* SnHfO4 (Cmmm): PET-OMat-S (machine-learned potential) G_Hill 78.78 GPa, Young's modulus (Voigt–Reuss–Hill average) 207.5 GPa
* TiSi2 (I4/mmm): PBE electronic density of states near the Fermi level (within about 0.2 eV) 0.764 states/eV per atom, average electron speed at the Fermi level 4.365 10⁵ m/s
* tetragonal ZrO2, -0.75% isotropic strain within the (110) plane: PBE (remark: without LO-TO splitting) top zone-centre optical mode 627 cm^-1; vs expt.: unstrained ZrO2 (tetragonal, P42/nmc): highest zone-centre phonon 648 cm⁻¹ (powder, Raman spectroscopy)
* Tl2CdSnTe4 (I-42m): PET-MAD-S 1.6 (machine-learned potential) atomic volume 33.9 Å3/atom; vs expt.: volume 32.02 Å³/atom (175 K, diffraction)
* PbSrHf2O6 (P4/mmm): PBEsol (remark: doubtful) directional harmonic mean hole mass ⟨1/mh*⟩⁻¹ 1.473 m₀
* CaF2 (Fm-3m), -1.5% uniaxial strain along [110]: PBE0@PBE computed VBM–CBM gap 10.24 eV; vs expt.: unstrained CaF2 (Fm-3m): band gap 11.8 eV
* Li2HfMoO6 (R3), -1.5% uniaxial strain along [0001], other dimensions held: PBEsol computed VBM–CBM gap 2.55 eV
* hcp Ag (P63/mmc), initial structure: hcp: LDA electronic density of states near the Fermi level (within about 0.2 eV) 0.285 states/eV per atom, average electron speed at the Fermi level 13.02 10⁵ m/s, G_Hill 38.84 GPa, Young's modulus (Voigt–Reuss–Hill average) 106.2 GPa, energy relative to fcc 6.06 meV atom⁻¹, Hill-averaged Poisson ratio 0.366; vs expt.: Ag (Fm-3m): shear modulus 28 GPa (approximate); Ag (fcc, Fm-3m): Young's modulus 79 GPa, Poisson's ratio 0.37